DFT results

Q: What does r2SCAN give for Rh4Pd [Immm]?
A: The volume is 13.9 Å³/atom.

Experiment gives C4H6N2O (Fdd2) a volume of 9.45 Å³/atom (293 K, diffraction).
Q: What does r²SCAN+rVV10 give for C4H6N2O [Fdd2]?
A: The volume is 8.8 Å³/atom.

Q: What does r²SCAN+rVV10 give for K2NaUTe4 [#10]?
A: The volume is 35.7 Å³/atom.

Task: estimate the r2SCAN result for Mg5Zn [Pmma].
Answer: volume 21.0 Å³/atom

Task: estimate the r2SCAN result for MgPtGe [#216].
Answer: volume 18.4 Å³/atom

Task: estimate the r2SCAN result for bismuth zinc titanate (Bi2ZnTiO6) [#99].
Answer: volume 13.4 Å³/atom

Task: estimate the r2SCAN result for CaIrAlSi2 [#119].
Answer: volume 16.8 Å³/atom

Task: estimate the r²SCAN+rVV10 result for SrAg2NpCl8 [P-1].
Answer: volume 27.1 Å³/atom

Task: estimate the r2SCAN result for CoMnCr2Se6 [#146].
Answer: volume 19.4 Å³/atom

Q: What does r2SCAN give for K3Na2LiPoO6 [#9]?
A: The volume is 15.1 Å³/atom.

Q: What does r²SCAN+U give for Sr4Fe3IrO12 [#83]?
A: The volume is 12.0 Å³/atom.

Task: estimate the r2SCAN result for Hf4Mn3Co [P2/m].
Answer: volume 17.3 Å³/atom

Task: estimate the r²SCAN+rVV10 result for C13H14BrN3O2 [P-1].
Answer: volume 9.8 Å³/atom

Q: What does r2SCAN give for LiNbSeS [#164]?
A: The volume is 17.0 Å³/atom.

Q: What does r2SCAN give for Ca2Ir2Si2C [#12]?
A: The volume is 17.2 Å³/atom.

Task: estimate the r2SCAN result for Ca3Pt4Si4 [#71].
Answer: volume 19.2 Å³/atom

Task: estimate the r²SCAN+rVV10 result for CaGeCl4 [#5].
Answer: volume 26.9 Å³/atom

Q: What does r²SCAN+U give for Na3FeIn2O6 [#12]?
A: The volume is 11.8 Å³/atom.

Q: What does r2SCAN give for Mg6GaSn2 [#71]?
A: The volume is 24.6 Å³/atom.

Task: estimate the r2SCAN result for NaAgPbF6 [#102].
Answer: volume 16.0 Å³/atom

Experiment gives CdUO4 (Cmmm) a volume of 14.09 Å³/atom (diffraction).
Task: estimate the r2SCAN result for CdUO4 [R-3m].
Answer: volume 12.6 Å³/atom

In experiments on AuSO4 (Pbca), the volume is 14.71 Å³/atom (diffraction).
Task: estimate the r²SCAN+rVV10 result for gold(II) sulfate (AuSO4) [#61].
Answer: volume 14.4 Å³/atom

Q: What does r2SCAN give for Cu15Nb2V3Se20 [P-42m]?
A: The volume is 22.1 Å³/atom.

Q: What does r²SCAN+U give for Rb2KCeF6 [#14]?
A: The volume is 20.9 Å³/atom.